Simulation summary

1. Zr3TiO8 (C222, no. 21), under biaxial strain of -2.25% in the (100) plane: PBE+U computed smallest direct gap 3.122 eV
2. Fe3Co2Cu7 (P-4m2, no. 115): MACE-MPA-0 (machine-learned potential) lowest optical phonon at the zone centre (negative if imaginary) 91.15 cm⁻¹
3. CaBeO4 (P21/c, no. 14): r2SCAN+D4 electron effective mass 1.36 electron masses
4. anatase titania (I41/amd, no. 141), under biaxial strain of +2.4% in the (001) plane: PBE hole mass (harmonic mean over directions) 1.439 m_e, energy relative to the unstrained cell 10.74 meV/atom, mean in-plane stress, positive in tension 6.349 GPa; vs measured: unstrained TiO2 (anatase, I41/amd): hole mass = 0.8 m_e
5. Sn3SiO8 (P2/m, no. 10), external pressure of 10 GPa: PBEsol computed band gap 1.88 eV
6. ScInN2 (R-3m): PBEsol hole mass (harmonic mean over directions) 0.403 m_e, shear modulus (Hill average) 109.9 GPa, Young's modulus (Hill average) 277.7 GPa, elastic constant C11 383.9 GPa, elastic constant C12 114.3 GPa
7. NaSeH (Pbcm, no. 57): PBEsol volume 18.7 Å³ per atom
8. c-boron nitride, under biaxial strain of +1% in the (001) plane: PBE (remark: without LO-TO splitting) highest zone-center phonon 1013 cm⁻¹; vs measured: unstrained BN (zinc blende (cubic), F-43m): highest zone-centre phonon = 1056 cm⁻¹ (Raman scattering)
9. RbLiTa2O6 (R32, no. 155): MACE-MPA-0+D3(BJ) (machine-learned potential) volume 12.5 Å³ per atom
10. Mn2AsPS6, sheet, +3% biaxial strain in its plane: r2SCAN computed band gap 0.17 eV
11. AlZn (Pmma, no. 51): vdW-DF-cx (remark: doubtful) mean Fermi velocity 12.61 10⁵ m/s
12. AgCuAl2 (P4/mmm, no. 123), same cell size and shape as NiCuAl2: PBE density of states within about 0.2 eV of the Fermi level 0.304 states/eV per atom, mean Fermi velocity 7.039 10⁵ m/s
13. AlB2-type YB2 (P6/mmm), -2% uniaxial strain along [11-20]: PBEsol density of states within about 0.2 eV of the Fermi level 0.340 states/eV per atom, mean Fermi velocity 5.990 10⁵ m/s, energy relative to the unstrained cell 5.728 meV/atom, uniaxial stress, positive in tension -7.601 GPa
14. InAlO3 (P63/mmc, no. 194), same cell size and shape as LuAlO3: PBEsol mean distance to the nearest neighbour 1.939 Å, mean distance from the In site to its 6 nearest neighbours 2.198 Å
15. TaVN2 (P4/mmm, no. 123), same cell size and shape as TaNbN2: LDA mean distance to the nearest neighbour 2.167 Å, mean distance from the V site to its 6 nearest neighbours 2.170 Å
16. GeSi3 (P3m1), at 1 GPa: revPBE lowest optical phonon at the zone centre (negative if imaginary) 86.76 cm⁻¹
17. CsCl-type lithium auride, +2.4% shear deformation between [001] and [110]: PBEsol mean distance to the nearest neighbour 2.617 Å, shortest distance from Au to its first shell of neighbours 2.617 Å, longest distance from Au to its first shell of neighbours 2.677 Å
18. CrNbS2Se2 (P2/m, no. 10), ε_[010] = -2.4%, uniaxial: rev-vdW-DF2 magnetic moment 0.40 μB per atom
19. CuTaS3 (Pnma), +1.2% biaxial strain in the (001) plane: PW91 hole mass (harmonic mean over directions) 1.005 m_e
20. Si5C4Ge (Cm, no. 8), +6.75% shear deformation between [100] and [010]: PBE density of states within about 0.2 eV of the Fermi level 0.107 states/eV per atom, energy relative to the unstrained cell 14.58 meV/atom, shear stress 5.747 GPa
21. BaAl2HfO6 (R32), at 3 GPa: PBEsol hole mass (harmonic mean over directions) 1.055 m_e
22. hexagonal chromium disilicide: r2SCAN computed smallest direct gap 0.783 eV; vs measured: smallest direct gap = 0.67 eV (optical absorption)
23. yttrium orthoniobate (P-4m2, no. 115): r2SCAN hole mass (harmonic mean over directions) 1.411 m_e
24. WSeTe, sheet: PBE computed band gap 1.35 eV